Computed values

| compound | symmetry | case | method | remark | result | observed |
|---|---|---|---|---|---|---|
| W₂TiSi₃ | Cm | - | WC | - | DOS near EF (about ±0.2 eV) 0.379 states/eV per atom | - |
| Ta₃CN₂ | Amm2 | - | r²SCAN | - | V/N 12 Å³ per atom | - |
| GeSi13 | Cm | - | MACE-MPA-0 (machine-learned potential) | - | formation energy per atom 0.0 eV per atom | - |
| In₄Ga₂P₃As₃ | Cm | - | LDA | doubtful: the gap is so narrow that the bands may be inverted | harmonic mean of the directional hole effective masses 0.051 m_e | - |
| CaCdCo₄O₈ | F-43m | - | PBEsol | doubtful: it includes the strain energy of another functional's geometry | formation energy per atom -1.3 eV per atom | - |
| AuCuCoSn | P3m1 | - | PET-OMat-S (machine-learned potential) | - | formation energy per atom 0.1 eV per atom | - |
| AgGaCl₂Br₂ | C2/m | - | LDA | doubtful: it includes the strain energy of another functional's geometry | formation energy per atom -0.9 eV per atom | - |
| KLaCr₂O₆ | P4/mmm | - | PBE | - | DOS near EF (about ±0.2 eV) 0.487 states/eV per atom; spin polarization ratio near the Fermi energy 99.95 %; maximum local spin moment 1.568 μB | - |
| PbGe2SiO8 | Cmmm | - | r²SCAN | - | calculated direct band gap 1.223 eV | - |
| CuPt-ordered InGaAs₂ | - | (0001) biaxial strain, ε = -1% | PET-OMAD-S (machine-learned potential) | - | lowest optical phonon frequency at Γ (imaginary shown as negative) 41.08 cm⁻¹ | - |
| Ga₂NP | P-4m2 | - | LDA | - | calculated band gap 0.0 eV | - |
| BaS | P6₃/mmc | wurtzite starting geometry | r²SCAN | - | ΔE relative to the B1 phase 136.6 meV per atom | - |
| In2ScAlN4 | Pm | - | PET-OMat-S (machine-learned potential) | - | lowest optical phonon frequency at Γ (imaginary shown as negative) 97.05 cm⁻¹ | - |
| HfSnO₄ | Pmn2₁ | P = 20 GPa | r²SCAN | - | a-axis length 3.148 Å; b-axis lattice constant 9.402 Å; c 4.574 Å; crystal density 8.863 g/cc; mean NN distance 2.008 Å; mean distance between the tin site and the 6 closest atoms 2.021 Å | - |
| ZrVMn | Imma | +1.5% uniaxial strain along [010] | rSCAN | - | calculated band gap 0.0 eV | - |
| SnGeO₄ | P-3m1 | - | rVV10 | - | V/N 13 Å³ per atom | - |
| Cd₃SeTe₂ | P3m1 | -0.5% [1-100] uniaxial strain | PBE | - | a-axis length 4.570 Å; c 11.23 Å; crystal density 5.468 g/cc; mean NN distance 2.771 Å; shortest Te–neighbor distance in the first coordination shell 2.835 Å; distance from tellurium to the furthest atom in its first coordination sphere 2.865 Å | - |
| Al₄P₂AsSb | Pmm2 | - | SevenNet-l3i5 (machine-learned potential) | - | lowest optical phonon frequency at Γ (imaginary shown as negative) 75.75 cm⁻¹ | - |
| α-NaOH | Cmcm | (001) biaxial strain, ε = +3% | r²SCAN | - | electron band mass 0.52 m_e | - |
| MoReSe₃S | - | two-dimensional (2D) nanosheet, uniaxial strain εxx = -1.2%, x ∥ shortest lattice vector | PBEsol | - | a-axis length 6.245 Å; b-axis lattice constant 11.18 Å; mean NN distance 2.455 Å; z_max − z_min of the atomic positions 3.619 Å; shortest Se–neighbor distance in the first coordination shell 2.493 Å; distance from selenium to the furthest atom in its first coordination sphere 2.578 Å | - |
| NiCuSn₂ | P3m1 | - | MACE-MPA-0 (machine-learned potential) | - | G_Hill 34.76 GPa; isotropic Young's modulus in the Voigt–Reuss–Hill (VRH) scheme 91.96 GPa; C11 124.0 GPa; C12 78.36 GPa; C13 56.55 GPa; C33 146.5 GPa | - |
| CdMnSeTe | Cm | - | PBE | - | maximum local spin moment 4.082 μB | - |
| 2H-WSe₂ | - | (0001) biaxial strain, ε = +3.6% | r2SCAN+rVV10 | - | calculated band gap 0.7 eV | unstrained WSe2 (2H, P63/mmc): band gap = 1.2 eV |
| Cr2I2ClBr3 | - | sheet, -0.5% biaxial strain in its plane | PBE | doubtful | ionization potential (IP) 6.2 eV | - |
| TaNbP₂ | P-6m2 | (0001) biaxial strain, ε = +0.75% | PET-OMat-S (machine-learned potential) | - | ΔE vs. the undeformed cell 1.858 meV per atom; avg. in-plane stress (+ = tension) 2.458 GPa | - |
| WTaS₃Te | P3m1 | - | rev-vdW-DF2 | - | formation energy per atom -0.8 eV per atom | - |
| Ag10Cu2Sn3Sb | Pm | -0.8% uniaxial strain along [010] | r²SCAN | - | distance from tin to the furthest atom in its first coordination sphere 3.101 Å; average Poisson strain 0.336 % | - |
| Pb₂ZrTiO₆ | P4mm | -3% [001] uniaxial strain | PBE | doubtful | static dielectric constant 135 | PbZr0.5Ti0.5O3 (tetragonal perovskite, mainly c-axis oriented, slight rhombohedral content, P4mm): static permittivity = 250 (film, along c, 300 K, LCR meter) |
| YSc₂Ga₃N₆ | Cm | at the lattice parameters of YSc₂In₃N₆ | r²SCAN | - | electron band mass 0.23 m_e | - |
| MgY4ScOs2 | R-3m | at 1.5 GPa | PBE | - | DOS near EF (about ±0.2 eV) 0.823 states/eV per atom | - |
| 4H-SiC | - | (0001) biaxial strain, ε = +1% | PET-OMat-S (machine-learned potential) | - | ΔE vs. the undeformed cell 3.703 meV per atom; avg. in-plane stress (+ = tension) 5.533 GPa | - |
| Cd₆SeTe₅ | Cm | at the lattice parameters of Hg₆SeTe₅ | PBEsol | - | calculated direct band gap 0.490 eV | - |